First-principles data

PBEsol predicts that cubic NaCdIrH6 in F-43m (under 2.5 GPa pressure) (remark: without LO-TO splitting) has a top optical phonon of 2097 cm⁻¹.

PET-OMAD-S (machine-learned potential) predicts that In4As3Sb in R3m (-1.5% biaxial strain in the (0001) plane, other dimensions held) (remark: without LO-TO splitting) has a top optical phonon of 219 cm⁻¹.

PBEsol predicts that RbTaN2 in R-3m (remark: without LO-TO splitting) has a top optical phonon of 651 cm⁻¹.

PBEsol gives trigonal Co3NiCu8 in P-3m1 (remark: without LO-TO splitting) a top optical phonon of 283 cm⁻¹.

PBEsol predicts that Na2MgC2O6 in R-3m (remark: without LO-TO splitting) has a top optical phonon of 1465 cm⁻¹.

LDA gives tetragonal ordered ScTe0.5Se1.5 in P-4m2 (remark: without LO-TO splitting) a top optical phonon of 229 cm⁻¹.

vdW-DF3-opt1 gives tetragonal V2Pb in I4/mmm (remark: without LO-TO splitting) a top optical phonon of 259 cm⁻¹.

HSE06 predicts that cubic nickel (Ni) in Pm-3n (remark: doubtful: the result may have an error that comes from the set-up or the analysis; without LO-TO splitting) has a top optical phonon of 422 cm⁻¹.

optPBE-vdW gives monoclinic ordered W0.5Mo0.5Se2 in Cm (under 4 GPa pressure) (remark: without LO-TO splitting) a top optical phonon of 330 cm⁻¹.

r2SCAN predicts that orthorhombic ordered PtSe0.5S0.5 in Fmmm (uniaxial [100] strain of -2.25%) (remark: without LO-TO splitting) has a top optical phonon of 397 cm⁻¹.

PBEsol gives rhombohedral CaHgBr2 in R-3m (remark: without LO-TO splitting) a top optical phonon of 234 cm⁻¹.

PBEsol predicts that rhombohedral mercury selenide (HgSe) in R3m (at the lattice parameters of CdSe) (remark: without LO-TO splitting) has a top optical phonon of 184 cm⁻¹. Measurements on unstrained HgSe (F-43m) find a highest zone-centre phonon of 133 cm⁻¹ (90 K, Raman scattering).

PBEsol predicts that orthorhombic Al3BP3Sb in Amm2 (remark: without LO-TO splitting) has a top optical phonon of 605 cm⁻¹.

rVV10 predicts that hexagonal W3Se2Te4 in P-6m2 (uniaxial strain ∥ [0001]: -2.4%, transverse dimensions constant) (remark: without LO-TO splitting) has a top optical phonon of 274 cm⁻¹.

PBEsol gives hexagonal molybdenum trioxide (MoO3) in P6_3 ((10-10) biaxial strain, ε = -2.4%) (remark: without LO-TO splitting) a top optical phonon of 975 cm⁻¹. When unstrained MoO3 (Pnma) is measured, the highest zone-centre phonon is 996 cm⁻¹ (298 K, b_u Mo-O stretch, infrared).

r2SCAN predicts that orthorhombic Zn2CdS2Se in Cmc2_1 (remark: without LO-TO splitting) has a top optical phonon of 323 cm⁻¹.

r2SCAN gives CaHOF in R3m (remark: without LO-TO splitting) a top optical phonon of 3671 cm⁻¹.

PBEsol predicts that tetragonal Ba3Sc2S6 in I4/mmm (remark: without LO-TO splitting) has a top optical phonon of 409 cm⁻¹.

r2SCAN gives HfHgCu4 in F-43m (remark: without LO-TO splitting) a top optical phonon of 323 cm⁻¹.

HISS gives tetragonal IrAgCu2 in P4/mmm (under 10 GPa pressure) (remark: without LO-TO splitting) a top optical phonon of 249 cm⁻¹.

WC predicts that rhombohedral KLaTl2I6 in R3 (remark: without LO-TO splitting) has a top optical phonon of 132 cm⁻¹.

SevenNet-0 (machine-learned potential) predicts that Ba2ScBiO6 in R-3 (-1% biaxial strain in the (0001) plane) (remark: doubtful; without LO-TO splitting) has a top optical phonon of 664 cm⁻¹.

r2SCAN gives rhombohedral CuGePTe in R3m (remark: without LO-TO splitting) a top optical phonon of 348 cm⁻¹.

r2SCAN predicts that Rb3MoO3F3 in R3 (remark: without LO-TO splitting) has a top optical phonon of 904 cm⁻¹.